{"formula": "La3Pd2Ge2", "sg": "Immm", "xc": "HSE06", "calculated band-gap energy [eV]": 0.00}
{"formula": "NaNCO", "sg": "R3m, #160", "case": "-1.2% biaxial strain in the (0001) plane", "xc": "GW (G₀W₀@PBE)", "calculated band-gap energy [eV]": 7.65}
{"formula": "RbCuF₆", "sg": "R-3, #148", "xc": "r²SCAN", "calculated band-gap energy [eV]": 1.10}
{"formula": "rock-salt InP", "sg": "Fm-3m", "case": "+2.4% uniaxial strain along [110]", "xc": "HSE06", "calculated band-gap energy [eV]": 0.00, "measured": "unstrained InP (F-43m): band gap 1.34 eV (298 K)"}
{"formula": "Rb₃CrO₄", "sg": "I-42m, #121", "case": "on the lattice of K3CrO4", "xc": "MGGAC", "calculated band-gap energy [eV]": 0.62}
{"formula": "TiNiAl₆", "sg": "C2, #5", "case": "-2.4% uniaxial strain along [100]", "xc": "HSEsol", "calculated band-gap energy [eV]": 0.00}
{"formula": "CaInSi", "sg": "P6₃/mmc, #194", "case": "at 2 GPa", "xc": "HSE06", "calculated band-gap energy [eV]": 0.00}
{"formula": "CH₇N₇O₄", "sg": "Pc, #7", "case": "-3% biaxial strain in the (001) plane", "xc": "HISS", "calculated band-gap energy [eV]": 4.13}
{"formula": "NbMn2S6", "sg": "C2/m", "xc": "HSE06", "calculated band-gap energy [eV]": 0.00}
{"formula": "Ni₂SnCuIn₂", "sg": "P-6m2, #187", "xc": "GGA-PBEsol", "calculated band-gap energy [eV]": 0.00}
{"formula": "wurtzite ZnTe", "sg": "P63mc", "case": "-2.4% biaxial strain in the (10-10) plane", "xc": "GGA-PBEsol", "calculated band-gap energy [eV]": 1.25, "measured": "ZnTe (P63mc): band gap 2.3 eV (nanostructure, micro-photoluminescence of single nanowires at room temperature)"}
{"formula": "chromium titanium aluminum carbide", "sg": "P6₃/mmc, #194", "xc": "HISS", "calculated band-gap energy [eV]": 0.00}
{"formula": "Ge4H11NO2Te", "sg": "Pmn21", "xc": "HSE06+D3(BJ)", "calculated band-gap energy [eV]": 3.72}
{"formula": "CdHg3Pb2Si2P8", "sg": "C2", "xc": "r²SCAN", "calculated band-gap energy [eV]": 0.00}
{"formula": "ordered Hf₀.₅Ti₀.₅Rh₃", "sg": "P4/mmm, #123", "case": "-2.4% biaxial strain in the (001) plane", "xc": "r²SCAN+SOC", "calculated band-gap energy [eV]": 0.00}
{"formula": "alpha-Bi2SeO5", "sg": "Aem2", "case": "+5.4% shear strain between [001] and [100]", "xc": "rSCAN", "calculated band-gap energy [eV]": 3.37}
{"formula": "molybdenum hexafluoride", "sg": "Pnma, #62", "case": "+1.5% uniaxial strain along [001], other dimensions held", "xc": "GW (G₀W₀@r²SCAN)", "calculated band-gap energy [eV]": 7.64}
{"formula": "Mg₂AuInS₄", "sg": "Pmm2, #25", "xc": "HSE06", "calculated band-gap energy [eV]": 1.10}
{"formula": "IrSn₂", "sg": "Fm-3m, #225", "xc": "LDA", "calculated band-gap energy [eV]": 0.00, "measured": "band gap 0 eV (a metal, no gap)"}
{"formula": "NbIrGa₅", "sg": "P4/mmm, #123", "xc": "mBEEF", "calculated band-gap energy [eV]": 0.00}
{"formula": "GaAl₅P₆", "sg": "P31m, #157", "case": "+0.5% uniaxial strain along [11-20]", "xc": "LDA", "calculated band-gap energy [eV]": 1.57}
{"formula": "rock-salt yttrium nitride", "case": "-1.5% biaxial strain in the (111) plane, other dimensions held", "xc": "LDA", "calculated band-gap energy [eV]": 0.00, "measured": "unstrained YN (Fm-3m): band gap 1.5 eV"}
{"formula": "Pb₂GeSiP₄", "sg": "I-4, #82", "xc": "HSE12s", "calculated band-gap energy [eV]": 0.26}
{"formula": "CrTi2NbN4", "sg": "Cm", "case": "spins up-up-down", "xc": "OFR2", "calculated band-gap energy [eV]": 0.00}